Simulation summary

GGA-PBEsol predicts that tetragonal LaRuOsSi2 in I-4m2 has a theoretical bandgap energy of 0.00 eV. r²SCAN gives the (103) surface of LiAlGe2P4 in I-4 (remark: may be polar) a surface energy per unit area of 0.82 J/m². r²SCAN gives K2Os2O9 in P21 a ΔHf of -1.32 eV per atom. r²SCAN gives hexagonal LaCuGe in P-6m2 a theoretical bandgap energy of 0.00 eV. r²SCAN predicts that LiGdSiO4 in Pnma has a modulus of rigidity of 41 GPa and an E of 104 GPa. r2SCAN+U predicts that barite-type BaCrO4 has a V/N of 15.4 Å3/atom. Experiment gives BaCrO4 (Pnma) a volume of 15.38 Å³/atom (diffraction). r²SCAN gives LuRu2Si2 in I4/mmm a ΔHf of -0.92 eV per atom. r2SCAN+rVV10 gives tetragonal Pb3Hf5Si8O32 in P-4m2 a V/N of 11.0 Å3/atom. r²SCAN predicts that orthorhombic BaCuInS3 in Cmcm has a total magnetic moment per atom of 0.00 Bohr magnetons per atom. r²SCAN predicts that rhombohedral W9FeAl in R3m has a V/N of 15.5 Å3/atom. r²SCAN gives rhombohedral La4IrCu2Si3HCl (0001) in R3m a surface energy per unit area of 0.38 J/m². r²SCAN gives monoclinic Sr23Si8TeO40 in P2 a ΔHf of -3.13 eV per atom.